Calculated properties

crystal  symmetry  case  experiment  theory  volume per atom [Å3/atom]
Mo4V5CrCo2  C2/m  -  -  PBEsol  13.1
C$_4$H$_4$N$_8$  P2$_1$/c  at 0.5 GPa  C4H4N8 (P21/c) at ambient pressure: volume = 10.39 Å³/atom (93 K, diffraction)  r2SCAN+D4  9.9
SrPbSi  Pnma  -  -  vdW-DF-cx  28.3
Al$_4$AuNi  P3m1  -  -  PET-OMat-S (machine-learned potential)  15.4
MnCo3  P63/mmc  -  -  r²SCAN  11.5
Cu$_{12}$Si$_5$  R32  -  -  PET-OMat-S (machine-learned potential)  12.3
Si5CSn4  R3m  +0.5% biaxial strain in the (11-20) plane  -  GFN1-xTB (tight binding)  23.0
AgAu$_2$CuSn$_2$  Immm  -1% uniaxial strain along [100]  -  PET-OMat-S (machine-learned potential)  19.8
Ge$_6$SSe$_4$Te  Cm  at 3 GPa  -  PBEsol  21.0
Cs$_2$InSb  P2$_1$/m  +1% uniaxial strain along [010]  -  HSE06  50.3
Fe$_2$InTi  P4/mmm  spins up-down-up-down  -  PBEsol  13.5
ClF$_4$NO  I4cm  -  -  rev-vdW-DF2  14.1
Hf$_4$RhZr  P4/mmm  -1% uniaxial strain along [001]  -  r²SCAN  20.6
AgIr$_2$Mo$_4$Pt  Pmm2  +1.5% biaxial strain in the (001) plane  -  SevenNet-0 (machine-learned potential)  15.7
Nb5Mo3  P4/mmm  -  -  r²SCAN  17.0
NaSSeY  R3m  -  -  r²SCAN  24.0
MgZrO$_3$ (magnesium zirconium trioxide)  P4mm  -  -  rev-vdW-DF2  14.2
SbScSe$_3$  P2$_1$/m  +0.8% biaxial strain in the (001) plane  -  r2SCAN+D3(BJ)  26.4
NaO$_4$TlZn$_3$  Cm  -  -  MACE-MPA-0 (machine-learned potential)  14.7
ordered Zr$_{0.75}$Ti$_{0.25}$S$_2$  R$\bar{3}$m  at 2 GPa  -  HSE06+D3  21.3
K$_2$O$_6$PoTi  Fm$\bar{3}$m  -  -  r²SCAN  12.9
RuO4  C2/c  +1% biaxial strain in the (001) plane  -  r2SCAN+rVV10  14.4
C$_8$H$_7$IO$_2$Ru  P$\bar{1}$  -  volume = 12.93 Å³/atom (150 K, diffraction)  rVV10  12.5
CdGeNSr$_2$  P2$_1$/m  -1% biaxial strain in the (001) plane  -  HSE06  24.8